First-principles data

ZnB12O14(OH)10 (space group P2_1/c) by HSE -> volume 9 Å³/atom; vs expt.: volume 8.94 Å³/atom (296 K, diffraction)
Ba3Er2P4S16 (space group Pbcn) by PBE+D3 -> energy of formation -1.2 eV/atom
Heusler Ni2NbAl by GGA-PBEsol -> net moment 0.0 μB/atom
SeCl4 (space group C2/c) by r2SCAN+D4 -> lattice constant a 16.418 Å, lattice constant b 10.009 Å, lattice constant c 14.770 Å, cell angle β 116.79 degrees
rhombohedral perovskite praseodymium aluminate by optB86b-vdW -> isotropic shear modulus 118 GPa, isotropic Young's modulus 294 GPa, isotropic Poisson's ratio 0.250, elastic constant C11 354 GPa, elastic constant C12 134 GPa, elastic constant C13 96.1 GPa
Heusler Rh2MnGe by PBE0 -> volume 14 Å³/atom
Li2Pt3B (space group P4_332) by r²SCAN -> lattice constant a 6.788 Å; vs expt.: a = 6.755 Å (filled β-Mn type)
potassium sulfide (space group Fm-3m) by PBE+D3 -> calculated band gap 2.5 eV
ScNi2 (space group Fd-3m) by PET-OMATPES (a learned potential that was trained on r2SCAN), at its own relaxed structure and not DFT's -> volume 13 Å³/atom; vs expt.: volume 13.72 Å³/atom (diffraction)
chalcopyrite CdGeAs2 (space group I-42d) by BEEF-vdW -> elastic constant C33 65.7 GPa, elastic constant C44 34.9 GPa, elastic constant C66 32.4 GPa; vs expt.: C33 83.4 GPa (chalcopyrite, single crystal, 290 K, ultrasonic wave velocity), C44 42.1 GPa (chalcopyrite, single crystal, 290 K, ultrasonic wave velocity), C66 42.3 GPa (single crystal)
aluminum bromide (space group P2_1/c) by B3LYP (remark: it relaxed far from the starting structure) -> calculated least direct gap 6.27 eV
orthorhombic zinc germanium nitride (space group Pna2_1) by GGA-PBE -> calculated least direct gap 1.66 eV; vs expt.: band gap 3.2 eV (powder, diffuse reflectance at room temperature)
h-lutetium manganite (space group P6_3cm) by rVV10 -> spin moment of Mn 3.03 μB; vs expt.: ordered moment 3.7 μB (hexagonal YMnO3 type, for Mn, neutron diffraction)
Gd5Si3 (space group P6_3/mcm) by HSE -> energy of formation -0.7 eV/atom
monoclinic tungsten trioxide (space group P2_1/c) by PET-MAD (a learned potential that was trained on r2SCAN), at its own relaxed structure and not DFT's -> energy of formation -2.3 eV/atom; vs expt.: formation enthalpy -842.7 kJ/mol (monoclinic, 298 K)
Cs2Sb (space group Pnma) by PBE0 -> volume 50 Å³/atom; vs expt.: volume 46.27 Å³/atom (diffraction)
NbCo3 (space group P63mc) by r2SCANh -> spin moment of Nb 0.49 μB, spin moment of Co 2.09 μB
Cr3Si (space group Pm-3n) by r2SCAN+D4 (remark: in its own antiferromagnetic order) -> net moment 0.0 μB/atom
half-Heusler titanium nickel tin by r2SCANh -> calculated band gap 0.9 eV
chalcopyrite cadmium tin phosphide, geometry optimized at the r²SCAN+rVV10 level by HSE (remark: on the structure from r²SCAN+rVV10) -> electronic permittivity 9.74; vs expt.: electronic permittivity 10 (chalcopyrite, 300 K, unpolarized, infrared)
molybdenum tribromide (space group Pmmn) by BEEF-vdW, with its ensemble's spread -> energy of formation -0.6 eV/atom; vs expt.: MoBr3 (phase not stated): formation enthalpy -284 kJ/mol (298 K)
α-divanadium carbide by MS2 -> longitudinal speed of sound 8.56 km/s, transverse speed of sound 4.63 km/s, Debye temperature 696 K; vs expt.: V2C (phase not stated): Debye temperature 490 K (calorimetric, low-temperature specific heat)
rock-salt strontium sulfide (space group Fm-3m) by HSEsol (remark: without LO-TO splitting) -> top optical phonon 189 cm-1; vs expt.: zone-centre TO phonon 194 cm⁻¹ (NaCl type)
Ru2VSi (space group Fm-3m) by revTPSS -> volume 13 Å³/atom
Nb4AlC3 (space group P63/mmc) by optB86b-vdW -> lattice constant a 3.137 Å, lattice constant c 24.241 Å; vs expt.: a = 3.123, c = 24.109 Å (413 MAX phase)
MnGa4 (space group Im-3m) by revPBE+D3 (remark: in its own antiferromagnetic order) -> net moment 0.0 μB/atom
α-manganese molybdate (space group C2/m) by PBE0 -> energy of formation -2.0 eV/atom; vs expt.: formation enthalpy -1192 kJ/mol (298 K)
europium oxysulfate (space group C2/c) by LAK -> calculated band gap 0.0 eV
mixed-valence perovskite CsAuCl3 by GGA-PBEsol -> volume 29 Å³/atom; vs expt.: volume 30.49 Å³/atom (diffraction)
gadolinium aluminate perovskite by optB88-vdW -> spin moment of Gd 6.80 μB; vs expt.: ordered moment 6.1 μB (for Gd, below 0.83 of the Néel temperature, neutron diffraction)
Na5Al3F14 (space group P4/mnc) by optB88-vdW -> energy of formation -3.5 eV/atom; vs expt.: formation enthalpy -7580 kJ/mol, or -3.57 eV/atom (298 K, thermochemical tables)
orthorhombic osmium diboride (space group Pmmn) by SCAN -> energy of formation -0.2 eV/atom